Formula, Symmetry, Case, Method, Volume per atom [Å³/atom], experiment
ScTa, #164, -, PET-OMat-S (machine-learned potential), 20.7, -
BaZn2PAs, #99, -, r2SCAN, 25.9, -
YReOs2Si2, #65, under an applied pressure of 6 GPa, optB86b-vdW, 16.0, -
Ba2LaNbO6, #225, -, PBE, 16.7, "Ba2LaNbO6 (C2/m): volume = 15.61 Å³/atom (300 K, diffraction)"
ZrCo6Ge6, P6/mmm, +3% biaxial strain in the (0001) plane, LDA, 13.1, unstrained ZrCo6Ge6 (P6/mmm): volume = 13.32 Å³/atom (diffraction)
Hf3S4Se2, #164, "P-3m1-type order, 17% pairs of dissimilar atoms", PBE+D3(BJ), 22.4, -
Zr3Si3N8, R3, -, PBE, 12.0, -
calcite-type vanadium borate, -, -, r2SCAN, 9.0, volume = 8.64 Å³/atom (diffraction)
cubic Laves phase LaPt2, -, -, PET-MAD-S 1.6 (machine-learned potential), 20.0, volume = 19.58 Å³/atom (diffraction)
LiIrIn2, #225, -, PBEsol, 16.7, volume = 16.88 Å³/atom (diffraction)
TlAlPAs, Pmm2, -, PBEsol, 24.8, -
Ge4Si5C3, P3m1, at 2 GPa, PBE+D3(BJ), 16.5, -